Computed values

With HISS, we obtain for BN (Fmm2) (sheared by +1.5% between the [100] and [010] axes) a calculated band gap of 5.3 eV. Measurements on unstrained BN (hexagonal (hBN), P63/mmc) find an optical gap of 5.9 eV (electron energy loss spectroscopy). With HSE, we obtain for Al4Pt (I4/mmm) a calculated band gap of 0.0 eV. Calculations on Cd4HgS4Te (I-4m2) with HISS yield a calculated band gap of 1.4 eV. With r2SCANh, we obtain for zinc-blende Si0.5Ge0.5 (F-43m) (sheared by +2.4% between the [001] and [110] axes) a calculated band gap of 1.1 eV. Experimentally, Si0.5Ge0.5 (alloy, amorphous) has an optical gap of 1.43 eV (film, hydrogenated a-Si,Ge:H, about 50 at.% Ge, magnetron sputtered, Tauc plot). With HSE12s, we obtain for BiMg2CaAs (P3m1) a calculated band gap of 1.2 eV. With HSE, we obtain for ordered In0.5Al0.5P0.25As0.75 (R3m) a calculated band gap of 1.5 eV. With r²SCAN, we obtain for Sn4CdSe4Te (Imm2) (using the CdZn4Se4Te cell parameters) a calculated band gap of 0.0 eV. With HSE06+D3(BJ), we obtain for TiHf2Se6 (R-3) (+3% biaxial strain in (0001), no Poisson relaxation) a calculated band gap of 0.6 eV. Calculations on InHgBa2 (Fm-3m) with HSE yield a calculated band gap of 0.0 eV. With r²SCAN, we obtain for TiZnY2O6 (R-3) a calculated band gap of 3.5 eV. Calculations on ScMoV4 (F-43m) with optB88-vdW yield a calculated band gap of 0.0 eV. Calculations on PbLaSbO6 (P312) ((11-20) in-plane biaxial strain of +1%) with SOGGA11 yield a calculated band gap of 3.0 eV. Calculations on InGa2AlAs4 (P3m1) with PBE0 yield a calculated band gap of 1.7 eV. With PBEsol+DMFT, we obtain for Ru2Si3 (P63/mmc) a calculated band gap of 0.0 eV. Measurements on Ru2Si3 (orthorhombic, Pbcn) find a band gap of 1.08 eV (single crystal, from intrinsic conduction, high-temperature resistivity). Calculations on CaS (P63/mmc) (uniaxial strain ∥ [11-20]: +1%) with DD-PBE0 yield a calculated band gap of 4.0 eV. Measurements on unstrained CaS (phase not stated) find a band gap of 4.43 eV (2 K, indirect, X-Γ). Calculations on BaCu2HfS4 (I222) (on the lattice of BaCu2HfSe4) with r²SCAN yield a calculated band gap of 1.8 eV.